Simulation summary

Task: estimate the LDA result for Y2AlSi2 in C2/m.
Answer: density of states within about 0.4 eV of the Fermi level 0.468 states/eV per atom

Task: estimate the HSEsol result for ordered VTe1.75Se0.25 in P3m1 (remark: doubtful: the cells may differ in a second way, such as a distortion that only some of them made, so their differences needn't come from the stated change).
Answer: density of states within about 0.4 eV of the Fermi level 0.293 states/eV per atom

Q: What does HISS give for Sc4Ga5Si3 in Cm?
A: The density of states within about 0.4 eV of the Fermi level is 0.378 states/eV per atom.

Task: estimate the HSE06 result for Nb2VWAl2 in C2/m.
Answer: density of states within about 0.4 eV of the Fermi level 0.510 states/eV per atom, highest zone-centre vibration of the computed cell 527.0 cm⁻¹ and energy of mixing from NbVAl and NbWAl in the Imma structure -16.99 meV/atom

Q: What does HISS give for RuGe in Pnma?
A: The density of states within about 0.4 eV of the Fermi level is 0.439 states/eV per atom and the highest zone-centre vibration of the computed cell is 295.9 cm⁻¹.

Q: What does r2SCAN give for AlB2-type MgB2?
A: The density of states within about 0.4 eV of the Fermi level is 0.214 states/eV per atom, the Drude plasma energy (mean over directions) is 7.127 eV, the Drude plasma energy (in the basal plane) is 7.256 eV, the Drude plasma energy (along c) is 6.863 eV, the resistivity times mean free path, ρλ (mean over directions) is 9.232 10⁻¹⁶ Ω m² and the resistivity times mean free path, ρλ (in the basal plane) is 8.621 10⁻¹⁶ Ω m².
In experiments on it, the plasma energy is 6.3 eV (roughly, along c, from the spectral weight below 1.7 eV, at room temperature, by ellipsometry and reflectivity, on a single crystal) and the plasma energy is 6.3 eV (in the basal plane, 295 K, ellipsometry and reflectivity).

Q: What does r2SCAN give for CoMn in Pm-3m?
A: The density of states within about 0.4 eV of the Fermi level is 0.760 states/eV per atom, the spin polarisation near the Fermi level is 71.14 %, the highest zone-centre vibration of the computed cell is 319.4 cm⁻¹ and the largest spin moment on one atom is 3.076 μB.

Task: estimate the r2SCAN result for TiMoGeC3 in P3m1 (-1.6% equibiaxial strain in (0001)).
Answer: density of states within about 0.4 eV of the Fermi level 0.183 states/eV per atom, energy relative to the unstrained cell 7.480 meV/atom and mean in-plane stress, positive in tension -5.768 GPa